Formula & Symmetry & System & experimental value & Theory & Remark & E$_{vac}$ − E$_{CBM}$ [eV] \\
\hline
SiGe(100) slab & Iba2 & d$_{slab}$ = 6.8 Å, hydrogen termination & - & rSCAN & - & 3.65 \\
Ge$_{5}$Si(11-20) slab & P3m1 & d$_{slab}$ = 8.1 Å, hydrogen termination & - & HSE06 & - & 3.24 \\
GaAl$_{2}$P$_{3}$(010) slab & Imm2 & 17.5 Å thin film & - & r2SCAN & - & 4.30 \\
MgCdS$_{2}$(11-20) slab & P3m1 & 4.0 Å thin film & - & LDA & - & 3.78 \\
InAl3AsBi3 & Cm & (010) surface, 11.1 Å film & - & HSE06 & - & 3.96 \\
HfSSe & - & neutral Hf vacancy (next to 4 S and 2 Se) in a sheet, 27-atom cell & - & PBE & doubtful & 4.87 \\
BaGeF$_{6}$(11-20) slab & R-3m & 11.2 Å thin film & - & vdW-DF-cx & - & 3.53 \\
Si$_{2}$CGe(100) slab & Pmn2$_{1}$ & 8.2 Å thin film & - & PBE+D3(BJ) & - & 4.46 \\
LaYO$_{3}$ & - & thin film exposing the (010) face, ~8 Å thick, indexed on the ordered crystal's axes & - & PBEsol & - & 1.33 \\
CsRbPtCl$_{6}$(110) slab & F-43m & 11.0 Å thin film & - & HSE06@PBE & - & 4.57 \\
SrSnS3 & Pnma & (010) surface, 5.8 Å film & - & r2SCAN & - & 4.38 \\
InBP$_{2}$(11-20) slab & R3m & 7.4 Å thin film & - & PBEsol & - & 4.45 \\
ZrS$_{2}$(100) slab & Pca2$_{1}$ & 6.4 Å thin film & - & HSE06 & - & 2.85 \\
GeSiO4 & Pmn21 & (100) surface, 4.2 Å film & - & PBE & - & 6.85 \\
beta-Ga$_{2}$Se$_{3}$(010) slab & - & 5.8 Å thin film & - & optB88-vdW & - & 4.24 \\
ScAlN$_{2}$(101) slab & I4$_{1}$/amd & 7.7 Å thin film & - & PBEsol & - & 2.07 \\
diamond-cubic Ge & Fd-3m & (001) surface, 8.5 Å film, hydrogen-capped & - & LDA & - & 3.19 \\
w-BN & P63mc & (11-20) surface, 6.4 Å film & BN (cubic, F-43m): electron affinity -0.3 eV & PBE & - & 2.85 \\
HgSO$_{4}$ & - & freestanding sheet & - & PBE & - & 5.23 \\
2H-WS$_{2}$ & P6$_{3}$/mmc & freestanding sheet, layer number N = 1 & WS2 (R3m): electron affinity 3.62 eV (film, 1 layer, inverse photoemission with UPS) & HSE06@PBE & - & 3.54 \\
Al6As5P & P31m & (10-10) surface, 12.0 Å film & - & AM05 & - & 3.82 \\
Hf3S4Se2 & - & sheet & - & HSE06 & doubtful & 4.74 \\
SnGeSTe & R3m & (11-20) surface, 8.3 Å film & - & LDA & - & 4.27 \\
AlVC2 & R3m & (11-20) surface, 6.5 Å film & - & PBEsol & - & 3.87 \\